trigonal AlSi₂C₂N in P3m1, trigonal by DFT-r2SCAN → B0 220 GPa
tetragonal AlAsO₄ in I-4, tetragonal by DFT-r2SCAN → B0 23 GPa; vs lab value: AlAsO4 (low-quartz type, P3121): bulk modulus = 36 GPa (single crystal, single-crystal X-ray diffraction in diamond-anvil cell)
tetragonal InPd₂Sb in P4/mmm, tetragonal by DFT-PBEsol → B0 127 GPa
orthorhombic VCrAgO₃F₃ in P2₁2₁2₁, orthorhombic by r2SCAN+U → B0 58 GPa
cubic Ag₄CaNa in F-43m, cubic by DFT-r2SCAN → B0 58 GPa
triclinic Re₂Mo₁₀ThPbSe₆S₁₀ in P-1, triclinic by DFT-r2SCAN → B0 87 GPa
Bi2SeS2 in R3m by DFT-r2SCAN → B0 24 GPa
cubic Pd₆HfSc in Fm-3m, cubic by DFT-r2SCAN → B0 179 GPa
Lu2PtO2 in P-3m1 by r2SCAN+rVV10 → B0 143 GPa
orthorhombic CdPt₂CaSr in Pnma, orthorhombic by DFT-r2SCAN → B0 65 GPa
orthorhombic Co₂C in Pnnm, orthorhombic by DFT-r2SCAN → B0 246 GPa
cubic AlPdSi in F-43m, cubic by DFT-r2SCAN → B0 141 GPa